Computed values

- In2S2Te (I41md): r2SCAN+D3(BJ) direction-averaged optical dielectric constant 5.489, directionally averaged long-wavelength refractive index 2.343
- SnGe8Pb3 (Pmm2), at 1 GPa: HSE DOS within ~0.4 eV of EF 0.114 states/eV per atom
- TaRuNi4 (F-43m): MACE-MPA-0 (machine-learned potential) minimum optical phonon frequency ω_min at the Γ point (imaginary modes negative) 94.31 cm⁻¹
- Cd2SnSiAs4 (I-42m): r²SCAN mass density 5.344 g/cm3, average nearest-neighbor distance ⟨dNN⟩ 2.478 Å, unit cell dimension a 5.829 Å, unit cell dimension c 12.28 Å, Si-site bond length averaged over the 4 nearest neighbours 2.381 Å
- Cd3Zn3SeTe5 (P3m1), at 1.5 GPa: GGA-PBEsol minimum optical phonon frequency ω_min at the Γ point (imaginary modes negative) 18.29 cm⁻¹
- H2Mg2O3 (P-3m1): BEEF-vdW (remark: without LO-TO splitting) maximum zone-center phonon frequency (no LO-TO splitting) 3871 cm⁻¹
- Zn2SnSiO6 (R3), (11-20) plane strained biaxially by +1.2%: r²SCAN (remark: without LO-TO splitting) maximum zone-center phonon frequency (no LO-TO splitting) 757 cm⁻¹
- Ni3Ag2Bi (P-6m2): revTPSS DOS within ~0.2 eV of EF 0.841 states/eV per atom
- Sc4AuAg3 (P4/mmm): DFT-LDA average volume per atom 18.5 Å³/atom
- HfCuPtPd (Pmmm): GGA-PBEsol incompressibility 198 GPa
- Nb3Au (Pm-3n): GGA-PBEsol average volume per atom 17.3 Å³/atom [experimental value: volume 17.56 Å³/atom (diffraction)]
- SnSi4Ge3C2 (Imm2): r²SCAN mass density 4.541 g/cm3, average nearest-neighbor distance ⟨dNN⟩ 2.093 Å, unit cell dimension a 3.530 Å, lattice parameter b 18.51 Å, unit cell dimension c 5.295 Å, mean separation ⟨d⟩ between germanium and its 4 closest neighbors 2.400 Å
- RbAlBiH (P3m1): GGA-PBEsol maximum zone-centre vibrational frequency of the computational cell 1557 cm⁻¹
- Sc4AsTe3 (Cmmm), on the lattice of La4AsTe3: GGA-PBEsol average nearest-neighbor distance ⟨dNN⟩ 2.994 Å, Sc-site bond length averaged over the 6 nearest neighbours 3.178 Å
- Ga4AlN5 (R3m): GGA-PBEsol minimum optical phonon frequency ω_min at the Γ point (imaginary modes negative) 87.85 cm⁻¹, direction-averaged optical dielectric constant 5.665, directionally averaged lattice thermal conductivity κL at 300 K 119.6 W/m-K, κL perpendicular to c at 300 K 137.4 W/m-K, average κL at 300 K (isotopically pure) 135.5 W/m-K, directionally averaged long-wavelength refractive index 2.380 [experimental value: Al0.2Ga0.8N (alloy, P63mc): electronic permittivity 4.65 (film, along c, infrared reflectance fit)]
- ZnPbF6 (R-3): QSGW computed bandgap 5.58 eV